Computed values

Within PBE, C₄Hf₃NZr₂ (Cm) (-3% (100) biaxial strain) is found to have a density of states within about 0.2 eV of the Fermi energy of 0.158 states/eV per atom. Within PBE, La₂LuO₆Y (P3m1) is found to have a lowest zone-center optical phonon frequency (negative if imaginary) of 60.83 cm⁻¹, an average high-frequency dielectric constant of 4.560, a static refractive index n(0) averaged over directions of 2.135 and an optical anisotropy Δn (n_e − n_o) of -0.021. Within HSE06, AlIn₃N₇Sc₃ (Cm) is found to have a calculated electronic band gap of 2.43 eV. Ni₂Pd (P3̄m1) was studied in PBEsol, where its lattice constant a equals 2.597 Å, its lattice parameter c equals 6.162 Å, its crystal density equals 10.32 g/cm^3 and its average nearest-neighbor distance equals 2.475 Å. rock salt NY was studied in PBEsol (remark: without LO-TO splitting), where its ω_max(Γ) equals 185 cm⁻¹. LiAsSe2 (P4/mmm) was studied in PBE+D3, where its mean atomic volume equals 19.6 Å^3/atom. As measured, LiAsSe2 (Cc) has a volume of 21.74 Å³/atom (100 K, diffraction). Within LDA, AlGaTa₂ (Pmmm) is found to have a density of states within about 0.2 eV of the Fermi energy of 0.394 states/eV per atom and a mean carrier speed at the Fermi energy of 5.635 10⁵ m/s. Within WC, CeGa₆Pd (P4/mmm) is found to have a largest on-site spin moment of 0.673 μB. MoNbSeTe₃ (P3m1) was studied in r²SCAN (remark: doubtful: it includes the strain energy of another functional's geometry), where its heat of formation equals -0.54 eV per atom. Within revPBE, Fe₄GeSi₃ (R3) (remark: doubtful: it includes the strain energy of another functional's geometry) is found to have a heat of formation of -0.29 eV per atom. Ag₂CuSn (Pmn2₁) ((001) biaxial strain, ε_∥ = -1.5%, ε_⊥ = 0) was studied in PBEsol, where its density of states within about 0.2 eV of the Fermi energy equals 0.259 states/eV per atom, its E_strain equals 6.010 meV per atom and its average in-plane normal stress (+ tensile, − compressive) equals -3.979 GPa. Co₄RuSi₁₀ (C2/m) (under 2 GPa) was studied in WC, where its mean atomic volume equals 12.9 Å^3/atom. Within PBE, Al₃AsSb₂ (P3m1) (-1.5% (112̄0) biaxial strain) is found to have a lattice strain Δd/d_0 of the (112̄0) planes of 0.967 %. Within LDA, a two-dimensional crystal of NbSbTe₄ (uniaxial strain of +1% in the sheet plane, transverse to the shortest primitive vector) is found to have a density of states within about 0.2 eV of the Fermi energy of 0.623 states/eV per atom. CoFe₃O₈Tl₄ (P2) was studied in PBE+U, where its heat of formation equals -1.17 eV per atom. Within HSE06, a sheet of SnSb2Te4 (remark: doubtful: the step to a band edge, which was taken from another method's bands, may not hold here) is found to have an ionization energy of 4.87 eV.